DFT results

Compound  Space group  Case  Functional  Remark  Result  measured
zirconium titanate  P2/c  -  HSEsol  -  calculated Eg 4.27 eV  ZrTiO4 (alloy, Pbcn): band gap = 3.65 eV (diffuse reflectance at room temperature)
PtZnGa8 (010) surface  C222  11.5 Å thick film  PET-MAD-S 1.6 (machine-learned potential)  -  surface energy 0.78 J m⁻²  -
β-gallium(II) telluride  -  freestanding sheet, N = 2 layers  LDA  -  valence band maximum below the vacuum level 5.03 eV  GaTe (C2/m): ionisation energy = 4.95 eV
SnGe2SeTe2 (11-20) surface  P3m1  4.2 Å thick film  PBE  -  CBM depth below vacuum 3.94 eV  -
indium(I) bromide  Cmcm  -  r2SCAN  -  calculated Eg 0.93 eV  band gap = 2.13 eV (single crystal, 2 K, wavelength-modulated absorption)
WMoS4  Pmma  neutral tungsten vacancy, supercell of 24 atoms  rev-vdW-DF2  doubtful: the moment doesn't fit the electron count, so bands are partly filled on this k-mesh  total magnetic moment per cell 1.74 μB; highest spin moment of any atom 0.277 μB  -
LaAsI6  R3  -  rev-vdW-DF2  -  effective mass of electrons 1.52 mₑ  -
CsTlClI  P4mm  (110) surface, 17.1 Å film  LDA  -  CBM depth below vacuum 2.55 eV  -
PbSi2C3  P6_3mc  -  PBEsol  -  a-axis length 3.275 Å; cell length c 16.38 Å  -
rhombohedral molybdenum(IV) sulfide  -  freestanding sheet, N = 2 layers  LDA  doubtful  CBM depth below vacuum 4.32 eV  MoS2 (P63/mmc): electron affinity = 4 eV
CsCl-type VMn (110) surface  -  4.1 Å thick film  LDA  doubtful  surface energy 3.53 J m⁻²  -
MgLuLi2  Fm-3m  (110) surface, 7.5 Å film  PBE  -  density of states N(E) averaged over approximately EF ± 0.2 eV 1.146 states/eV per atom  -
InGaAlSb3 (11-20) surface  P3m1  8.9 Å thick film  PET-MAD-S 1.6 (machine-learned potential)  -  surface energy 0.54 J m⁻²  -
Hf3GeO8  P-43m  Y substituting for Hf, 1 in 6  PBE  -  highest spin moment of any atom 0.086 μB  -
In5P3AsSb (11-20) surface  R3m  4.3 Å thick film  PBE  -  CBM depth below vacuum 3.62 eV  -
SnGeO4  Cmmm  (100) surface, 12.9 Å film  PET-MAD-S 1.6+D3(BJ) (machine-learned potential)  -  surface energy 1.49 J m⁻²  -
HfPtS4  P2/m  sheet, 2 layers  HSE06@PBE  doubtful: the cells may differ in a second way, such as a distortion that only some of them made, so their differences needn't come from the stated change  calculated Eg 1.70 eV  -
In4SbP3  P-43m  -  LDA  -  formation energy from the elements -0.13 eV per atom  -
beta-tungsten disilicide (11-20) surface  -  9.9 Å thick film  HSEsol  -  calculated Eg 0.00 eV  WSi2 (hexagonal, P6222): band gap = 0.4 eV (film, resistivity vs temperature)
SnSSe  P3m1  substitutional phosphorus impurity at the selenium site (site 2 of 3), 1 of 12 replaced  PBE+D3(BJ)  doubtful: the moment doesn't fit the electron count, so bands are partly filled on this k-mesh  calculated largest energy gap near the Fermi level 0.334 eV; calculated highest occupied to lowest unoccupied eigenvalue gap 0.000 eV  SnSSe (alloy, P-3m1): band gap = 1.59 eV (nanostructure, diffuse reflectance)
Na3LiCu4O4  Imm2  -  MACE-MPA-0 (machine-learned potential)  -  volume per atom 15.0 Å³ per atom  -
WTaGe2Si2  F222  -  r2SCAN  -  a-axis length 4.747 Å; lattice parameter b 8.788 Å; cell length c 8.635 Å; theoretical density 10.44 g/cm^3; mean distance to the closest neighbouring atom 2.541 Å; average distance between W and its 14 nearest neighbours 2.903 Å  -
Nb2AsP (010) surface  Imm2  5.1 Å thick film  PBEsol  -  density of states N(E) averaged over approximately EF ± 0.2 eV 0.909 states/eV per atom  -
BPS2O2  C2  -  PBEsol  -  average ε∞ 4.357; long-wavelength refractive index n∞ averaged over polarisation directions 2.087  -
GeSSe  P3m1  freestanding sheet, thickness 1 layer  PBE+D3(BJ)  doubtful  CBM depth below vacuum 5.86 eV  -
AlGa3N2P2  Pm  -  PBE+D4  -  calculated highest occupied to lowest unoccupied eigenvalue gap 0.000 eV  -
Pt2SSe3  P2/m  -  rev-vdW-DF2  -  volume per atom 20.2 Å³ per atom  -
SnGe3  R3m  (11-20) surface, 8.3 Å film, hydrogen-capped  r2SCAN  -  calculated Eg 1.01 eV  -
MgCd5Se3Te3  P3m1  -  PBEsol  -  a-axis length 4.442 Å; cell length c 21.75 Å  -
hcp lutetium (0001) surface  -  5.5 Å thick film  revPBE  doubtful: it includes the strain energy of another functional's geometry  surface energy 1.01 J m⁻²  -
Zn5S3SeTe  Imm2  -  LDA  doubtful: it includes the strain energy of another functional's geometry  formation energy from the elements -0.75 eV per atom  -
ScIn2GaN4  R-3m  (11-20) surface, 4.8 Å film  r2SCAN0  doubtful: the step to a band edge, which was taken from another method's bands, may not hold here  CBM depth below vacuum 4.35 eV  -